Simulation summary

| Compound | Space group | Case | Method | Remark | Result | measured |
|---|---|---|---|---|---|---|
| CaGa2As2 | R-3m | - | MACE-MPA-0 (machine-learned potential) | - | formation enthalpy -0.65 eV atom⁻¹ | - |
| γ-gallium monoselenide | - | two-dimensional structure, 1 layer | r²SCAN+rVV10 | - | ionization potential (IP) 6.15 eV | GaSe (P-6m2): ionisation energy 5.4 eV (ultraviolet photoemission in ultrahigh vacuum) |
| RuO2 (ruthenia) | I41/amd | (110) slab, 4.0 Å film | DFT (PBEsol) | - | vacuum work function 4.62 eV | RuO2 (tetragonal, P42/mnm): work function 5.2 eV |
| cubic vanadium(IV) carbide | - | - | DFT (PBEsol) | - | D(E) averaged from about 0.4 eV below to about 0.4 eV above E_F 0.543 states/eV per atom | - |
| CSi3 | P-4m2 | Co atom occupying a Si lattice site (next to 2 C), 1 in 24 | BLYP | doubtful: it includes the strain energy of another functional's geometry | ΔE_sub 0.23 eV | - |
| Sc2F3Br3 | R3 | two-dimensional structure, 2 layers | PBE0+D3(BJ) | doubtful | electron affinity (EA) 2.05 eV | - |
| Au2Tl3Ga | Fmm2 | - | DFT (PBE) | - | formation enthalpy -0.03 eV atom⁻¹ | - |
| Ga3AlPAs3 | Cm | Ge atom occupying a Ga lattice site (next to 4 As), 16.7% Ge | rSCAN | - | calculated largest gap near E_F 0.720 eV; calculated highest occupied to lowest unoccupied eigenvalue gap 0.000 eV | - |